Simulation summary

orthorhombic AlIn5N6 (space group Pmm2, No. 25) / r2SCAN meta-GGA (remark: without LO-TO splitting) / ω_max(Γ) 675 cm^-1
trigonal ordered ZnSe0.5Te0.5 (space group P3m1, No. 156) / PBEsol+D3 (remark: without LO-TO splitting) / ω_max(Γ) 235 cm^-1
trigonal ordered In0.5Ga0.5P0.5Sb0.5 (space group P3m1, No. 156) / DFT (PBEsol) (remark: without LO-TO splitting) / ω_max(Γ) 303 cm^-1
trigonal AsGa2InP2 (space group P3m1, No. 156) / PET-OMat-S (machine-learned potential) (remark: without LO-TO splitting) / ω_max(Γ) 348 cm^-1
rock-salt SSc, (110) biaxial strain, ε_∥ = +1.5%, ε_⊥ = 0 / PET-OMAD-S (machine-learned potential) (remark: without LO-TO splitting) / ω_max(Γ) 320 cm^-1
OSn, two-dimensional structure / MACE-MPA-0 (machine-learned potential) (remark: without LO-TO splitting) / ω_max(Γ) 410 cm^-1
GaSb / r2SCAN meta-GGA (remark: without LO-TO splitting) / ω_max(Γ) 224 cm^-1 [experimental value: highest zone-centre phonon 226 cm⁻¹ (by Raman scattering, on a bulk sample)]
rhombohedral Au4BaSb2 (space group R-3m, No. 166) / MACE-MPA-0 (machine-learned potential) (remark: without LO-TO splitting) / ω_max(Γ) 121 cm^-1